DFT results

According to HSE, cubic LaAlH₆ (lanthanum aluminum hydride) in Fm-3m, #225 (remark: without LO-TO splitting) has a highest-frequency Γ mode without LO–TO splitting of 1915 cm⁻¹.

According to HISS, rhombohedral VFe₄AlSi₂ (vanadium iron aluminum silicide) in R-3m, #166 (remark: without LO-TO splitting) has a highest-frequency Γ mode without LO–TO splitting of 428 cm⁻¹.

At the HSE level, tetragonal TaIr₂Cu intermetallic in I4/mmm, #139 (-0.8% biaxial strain in the (001) plane) (remark: without LO-TO splitting) shows a highest-frequency Γ mode without LO–TO splitting of 212 cm⁻¹.

According to GGA-PBEsol, rhombohedral La₂IrTe (lanthanum iridium telluride) in R-3m, #166 (remark: without LO-TO splitting) has a highest-frequency Γ mode without LO–TO splitting of 150 cm⁻¹.

At the SevenNet-0 (machine-learned potential) level, tetragonal Zn₃BeN₂O in P4/mmm, #123 (remark: without LO-TO splitting) shows a highest-frequency Γ mode without LO–TO splitting of 1162 cm⁻¹.

According to HSE, rhombohedral ordered Ga₀.₅Al₀.₅O in R-3m, #166 (+1.2% uniaxial strain along [1-100]) (remark: without LO-TO splitting) has a highest-frequency Γ mode without LO–TO splitting of 726 cm⁻¹.

At the GGA-PBEsol level, trigonal BaRhAsO₆ in P312, #149 (remark: without LO-TO splitting) shows a highest-frequency Γ mode without LO–TO splitting of 680 cm⁻¹.

At the HSE level, triclinic ZnIn₃AsTe₄ in P1, #1 (remark: without LO-TO splitting) shows a highest-frequency Γ mode without LO–TO splitting of 218 cm⁻¹.

At the PET-OMAD-S+D3(BJ) (machine-learned potential) level, rhombohedral CaCdAsCl in R-3m, #166 (remark: without LO-TO splitting) shows a highest-frequency Γ mode without LO–TO splitting of 245 cm⁻¹.

At the rev-vdW-DF2 level, tetragonal Zn₂GeTe₄ in I-42m, #121 (remark: without LO-TO splitting) shows a highest-frequency Γ mode without LO–TO splitting of 205 cm⁻¹.

According to GGA-PBEsol, hexagonal RhSn intermetallic in P6₃/mmc, #194 (remark: without LO-TO splitting) has a highest-frequency Γ mode without LO–TO splitting of 209 cm⁻¹.

According to PET-OMat-S (machine-learned potential), monoclinic Ti₂NbV₂Fe intermetallic in C2/m, #12 (-4.5% biaxial strain in the (100) plane) (remark: without LO-TO splitting) has a highest-frequency Γ mode without LO–TO splitting of 407 cm⁻¹.

According to PET-MAD-S 1.6 (machine-learned potential), orthorhombic In₃BP₂As₂ in Amm2, #38 (remark: without LO-TO splitting) has a highest-frequency Γ mode without LO–TO splitting of 551 cm⁻¹.

At the PET-OMat-S (machine-learned potential) level, orthorhombic Ti₂VSi₃ (titanium vanadium silicide) in Amm2, #38 (remark: without LO-TO splitting) shows a highest-frequency Γ mode without LO–TO splitting of 391 cm⁻¹.

At the PET-OMat-S (machine-learned potential) level, orthorhombic Rh₅Ge₃ (rhodium germanide) in Cmmm, #65 (remark: without LO-TO splitting) shows a highest-frequency Γ mode without LO–TO splitting of 287 cm⁻¹.

At the GGA-PBEsol level, orthorhombic ordered Ge₀.₅Sn₀.₅O₂ in Cmmm, #65 (remark: without LO-TO splitting) shows a highest-frequency Γ mode without LO–TO splitting of 773 cm⁻¹.

At the optB86b-vdW level, 1T-hafnium diselenide in P-3m1, #164 (remark: without LO-TO splitting) shows a highest-frequency Γ mode without LO–TO splitting of 216 cm⁻¹.

According to GGA-PBEsol, monoclinic Ga₂AlP₂Sb in Cm, #8 (remark: without LO-TO splitting) has a highest-frequency Γ mode without LO–TO splitting of 424 cm⁻¹.

According to GGA-PBEsol, orthorhombic Cd₂Al intermetallic in Cmmm, #65 (remark: without LO-TO splitting) has a highest-frequency Γ mode without LO–TO splitting of 196 cm⁻¹.

At the CHGNet 0.3.0 (machine-learned potential) level, rhombohedral La₂FeZnO₆ (lanthanum iron zinc oxide) in R-3, #148 (remark: without LO-TO splitting) shows a highest-frequency Γ mode without LO–TO splitting of 531 cm⁻¹.

According to HSE, cubic Ir₂CuAl intermetallic in Fm-3m, #225 (remark: without LO-TO splitting) has a highest-frequency Γ mode without LO–TO splitting of 324 cm⁻¹.

At the PET-OMAD-S+D3(BJ) (machine-learned potential) level, Mg3STe2 in P-3m1 (+2% biaxial strain in the (10-10) plane) (remark: without LO-TO splitting) shows a highest-frequency Γ mode without LO–TO splitting of 295 cm⁻¹.

According to PET-OMAD-S (machine-learned potential), tetragonal ordered In₀.₇₅Ga₀.₂₅Sb in P-4m2, #115 (remark: without LO-TO splitting) has a highest-frequency Γ mode without LO–TO splitting of 198 cm⁻¹.

At the HISS level, hexagonal AgH (silver hydride) in P6₃/mmc, #194 (remark: without LO-TO splitting) shows a highest-frequency Γ mode without LO–TO splitting of 1076 cm⁻¹.

At the PET-OMAD-S (machine-learned potential) level, monoclinic Cs₂Ag₂Cd₂Te₃Se in C2, #5 (remark: without LO-TO splitting) shows a highest-frequency Γ mode without LO–TO splitting of 159 cm⁻¹.

At the GGA-PBEsol level, cubic CaAlF₆ (calcium aluminum fluoride) in Fm-3m, #225 (+1.5% uniaxial strain along [111]) (remark: without LO-TO splitting) shows a highest-frequency Γ mode without LO–TO splitting of 581 cm⁻¹.

At the r²SCAN level, rhombohedral Y₆BiO₁₂ (yttrium bismuth oxide) in R-3, #148 (-4.5% biaxial strain in the (11-20) plane) (remark: without LO-TO splitting) shows a highest-frequency Γ mode without LO–TO splitting of 690 cm⁻¹.

According to DFT-LDA, tetragonal Sb₂Te₃ (antimony telluride) in I4₁md, #109 (remark: without LO-TO splitting) has a highest-frequency Γ mode without LO–TO splitting of 166 cm⁻¹. As measured, Sb2Te3 (rhombohedral layered tetradymite type, R-3m) has a highest zone-centre phonon of 165.3 cm⁻¹ (single crystal, 300 K, Raman spectroscopy).

According to GGA-PBEsol, monoclinic Li₂WOF₅ in Cm, #8 (remark: without LO-TO splitting) has a highest-frequency Γ mode without LO–TO splitting of 952 cm⁻¹.

According to GGA-PBEsol, ScAuOSe in Cmme (remark: without LO-TO splitting) has a highest-frequency Γ mode without LO–TO splitting of 504 cm⁻¹.

According to BEEF-vdW, MnSe2 in P63/mmc (on the lattice of VSe2) (remark: without LO-TO splitting) has a highest-frequency Γ mode without LO–TO splitting of 274 cm⁻¹.

According to GGA-PBEsol, Rb2NiBr5 in I4mm (remark: without LO-TO splitting) has a highest-frequency Γ mode without LO–TO splitting of 283 cm⁻¹.